formula & space group & system & theory & remark & result & expt. \\
\hline
antiperovskite Co$_{4}$N & - & - & PBE & - & energy of formation 0.1 eV/atom & - \\
Hf2SiGe & Pmmm & - & PBE & without LO-TO splitting & top optical phonon 305 cm-1 & - \\
Na2MgSe2 & Ibam & +1.2% uniaxial strain along [001] & PBEsol & - & mean electron mass 0.21 m_e & - \\
hexagonal-diamond Ge & P6$_{3}$/mmc, No. 194 & -1.6% isotropic strain within the (10$\bar{1}$0) plane & LDA & doubtful: the k-mesh, or the interpolation on it, may be too coarse; without LO-TO splitting & top optical phonon 302 cm-1 & unstrained Ge (4-layer polytype, P63/mmc): highest zone-centre phonon 299 cm⁻¹ (powder, Raman) \\
ZnCdW2O8 & P2 & -0.8% uniaxial strain along [100] & SevenNet-l3i5 (machine-learned potential) & - & energy relative to the unstrained cell 0.289 meV/atom; uniaxial stress, positive in tension -0.915 GPa & - \\
ordered Ge$_{0.5}$Si$_{0.5}$O$_{2}$ & P6$_{3}$, No. 173 & at 3 GPa & GW (G0W0@PBE) & - & computed smallest direct gap 7.581 eV & - \\
rock-salt LaAs & Fm-3m & +1.5% biaxial strain in the (001) plane & PBE & doubtful & density of states within about 0.2 eV of the Fermi level 0.083 states/eV per atom & - \\
Zr$_{2}$SnS$_{6}$ & - & two-dimensional crystal & PBE & - & mean electron mass 0.38 m_e & - \\